PBEsol gives ordered Sn$_{0.5}$Si$_{0.5}$C (space group P3m1, No. 156) (remark: without LO-TO splitting) a highest optical phonon frequency at Γ of 842 cm-1.
PBE predicts that ordered Si$_{0.5}$Ge$_{0.5}$ (space group R$\bar{3}$m, No. 166) (remark: without LO-TO splitting) has a highest optical phonon frequency at Γ of 458 cm-1. In the lab, Si0.5Ge0.5 (diamond-type random alloy, Fd-3m) shows a highest zone-centre phonon of 490 cm⁻¹ (film, 300 K, Raman scattering).
PET-OMat-S (machine-learned potential) predicts that Nb$_{4}$Se$_{3}$ (space group R$\bar{3}$m, No. 166) (remark: without LO-TO splitting) has a highest optical phonon frequency at Γ of 254 cm-1.
PBEsol gives ordered NaTa$_{0.5}$Nb$_{0.5}$O$_{3}$ (space group Amm2, No. 38) (remark: without LO-TO splitting) a highest optical phonon frequency at Γ of 892 cm-1.